DFT results

[GGA-PBE] Ba2ScNbO6 (P4/mmm), +1% uniaxial strain along [110], other dimensions held: E_strain = 1.102 meV/atom, uniaxial stress (tension positive) = 2.700 GPa
[MACE-MPA-0+D3(BJ) (machine-learned potential)] monoclinic Ca2TiPtO6 (C2/m): bulk modulus K = 171 GPa
[GGA-PBEsol] Ga2Al2P3As (Pm), +3.6% uniaxial strain along [100]: lattice constant a = 6.987 Å, unit cell dimension b = 3.856 Å, unit cell dimension c = 12.82 Å, density = 3.525 g cm⁻³, avg. NN distance r_NN = 2.380 Å, minimum first-shell distance around Ga = 2.360 Å
[GGA-PBEsol] TbIn2Ga (Fm-3m), on the lattice of TbAg2Ga: net magnetic moment μ = 1.44 μB per atom
[GGA-PBEsol] cubic perovskite YAlO3: bulk modulus K = 216 GPa; vs experimental value: YAlO3 (Pnma): bulk modulus = 204 GPa (room-temperature measured value quoted from Poirier)
[MACE-MPA-0 (machine-learned potential)] rhombohedral In5BN6 (R3): elastic constant C44 = 50.39 GPa, Poisson's ratio ν_H in the Hill approximation = 0.309, v_L (polycrystal) = 5.311 km s⁻¹, polycrystalline transverse sound velocity = 2.791 km s⁻¹, Debye temperature from elastic constants = 387.9 K
[GFN1-xTB (tight binding)] monoclinic Al4GaP4Sb (Cm), -4.5% (001) biaxial strain, out-of-plane dimension fixed: E_strain = 51.07 meV/atom, ⟨σ_∥⟩ (tension positive) = -9.107 GPa
[MACE-MPA-0 (machine-learned potential)] cristobalite-type AlPO4 (I-4): Voigt–Reuss–Hill shear modulus = 23.60 GPa, aggregate Young's modulus Y (VRH) = 52.68 GPa, elastic constant C11 = 74.70 GPa, elastic constant C12 = -27.53 GPa, elastic constant C13 = 14.14 GPa, elastic constant C33 = 62.34 GPa; vs experimental value: AlPO4 (berlinite, P3121): shear modulus = 33 GPa (298 K, isotropic average, constant electric field)